Simulation summary

PBE+U run on MnFeB2O6 [P-1] finished: formation energy = -2.33 eV/atom
revPBE run on ordered Ga0.5Al0.5P [P-4m2, tetragonal], (001) biaxial strain, ε = +2% finished: volume = 21.9 Å³/atom
PBE0@PBE run on LaLuO2S [P3m1, trigonal], (0001) biaxial strain, ε = +1.5% finished: theoretical smallest direct gap = 4.963 eV
PET-OMat-S+D3(BJ) (machine-learned potential) run on Ta2O5 [Pmmn, orthorhombic], (100) biaxial strain, ε = +3% finished: volume = 14.5 Å³/atom; vs measured: unstrained Ta2O5 (Pmmm): volume 12.73 Å³/atom (diffraction)
DFT-PBEsol run on HfSTe, two-dimensional (2D) nanosheet, strained +2.4% along both in-plane axes finished: work function = 4.68 eV
DFT-PBEsol run on BAlN2 [P-4m2, tetragonal] finished: density = 3.389 g/cm³, mean distance to the nearest neighbour = 1.693 Å, lattice constant a = 2.796 Å, lattice constant c = 4.126 Å, mean distance from the B site to its 4 nearest neighbours = 1.643 Å
rigid-ion Morse (force field) run on MnTiO3 [R3c, rhombohedral], at p = 8 GPa finished: volume = 10.3 Å³/atom; vs measured: MnTiO3 (R-3) at ambient pressure: volume 10.89 Å³/atom (diffraction)
PET-OMAD-S (machine-learned potential) run on SnPbSi [Cm] finished: bulk modulus = 44 GPa
WC run on ordered Ta0.5Nb0.5P [Imm2, orthorhombic], uniaxially strained by +3% along [010] finished: volume = 15.8 Å³/atom
AM05 run on SrPbO2 [R-3m], at 4 GPa finished: volume = 16.6 Å³/atom
DFT-PBE run on Lu2RhCoC2 [Pmmm], +1.5% biaxial strain in the (100) plane, other dimensions held finished: theoretical band gap = 0.00 eV
DFT (LDA) run on Ba2FeNbO6 [P4/mmm, tetragonal] finished: net magnetic moment = 0.39 μB/atom
DFT-PBEsol run on NbCr [R-3m, rhombohedral] finished: volume = 14.9 Å³/atom
DFT (LDA) run on NiAs-type CrSb [P63/mmc] finished: net magnetic moment = 1.39 μB/atom
DFT-PBE run on TiSiO4 [I-4, tetragonal], with the lattice vectors of GeSiO4 finished: mean distance to the nearest neighbour = 1.661 Å, mean distance from the Ti site to its 4 nearest neighbours = 1.809 Å
DFT-PBE run on Li2TbFe9 [R-3m] finished: volume = 13.6 Å³/atom
HSE06@PBE run on AlB7N8 [Amm2, orthorhombic] finished: theoretical band gap = 4.60 eV
DFT-PBE run on O3-NaScO2 finished: volume = 12.0 Å³/atom; vs measured: volume 11.77 Å³/atom (diffraction)
DFT (r2SCAN) run on Ti2CrN3 [P-3m1, trigonal] finished: density of states within about 0.2 eV of the Fermi level = 0.376 states/eV per atom, spin polarisation near the Fermi level = 3.94 %, largest spin moment on one atom = 2.671 μB
GLLB-SC run on K2SeBr6 [Fm-3m, cubic], uniaxially strained by +2% along [111] (remark: doubtful) finished: mean electron effective mass = 0.42 m_e
DFT-PBE run on CaTaNb2O6 [Amm2, orthorhombic] (remark: doubtful) finished: density of states within about 0.2 eV of the Fermi level = 0.323 states/eV per atom
TPSS run on Pb2ZnTe3 [I4/mmm, tetragonal], at p = 0.5 GPa (remark: doubtful) finished: density of states within about 0.2 eV of the Fermi level = 0.071 states/eV per atom
revPBE run on Gd3AlC [Pm-3m, cubic] finished: density of states within about 0.2 eV of the Fermi level = 0.517 states/eV per atom, spin polarisation near the Fermi level = -25.79 %, largest spin moment on one atom = 7.209 μB
DFT-PBE run on LiCa4GaAs4 [Cm, monoclinic], uniaxially strained by +2.4% along [001] finished: volume = 24.8 Å³/atom
DFT-PBE run on LiPd7 [Fm-3m, cubic] finished: volume = 15.0 Å³/atom
rVV10 run on ordered Sn0.5Ge0.5Se [Pmc21, orthorhombic] (remark: without LO-TO splitting) finished: highest zone-center phonon frequency = 202 cm-1
GW (G₀W₀@LDA) run on AlTaO4 [Cmmm] finished: theoretical smallest direct gap = 3.680 eV
DFT (r2SCAN) run on zinc-blende Si0.5Ge0.5, +1% biaxial strain parallel to (001), zero out-of-plane strain finished: energy relative to the unstrained cell = 2.612 meV/atom, mean in-plane stress, positive in tension = 1.922 GPa
DFT-PBEsol run on wurtzite ZnTe [P63mc], -1.5% biaxial strain in the (0001) plane (remark: doubtful) finished: static dielectric constant = 10.8; vs measured: unstrained ZnTe (zincblende, F-43m): static permittivity 10.3
SevenNet-0 (machine-learned potential) run on ZrSi3O8 [Fmm2] finished: formation energy = -2.90 eV/atom
DFT (LDA) run on Cr2BiBr2I [Pmm2, orthorhombic] (remark: doubtful: the k-mesh, or the interpolation on it, may be too coarse) finished: net magnetic moment = 1.10 μB/atom
DFT (r2SCAN) run on MgV2O6 [Fm-3m, cubic] finished: density = 3.720 g/cm³, mean distance to the nearest neighbour = 1.922 Å, lattice constant a = 7.348 Å, mean distance from the Mg site to its 12 nearest neighbours = 2.598 Å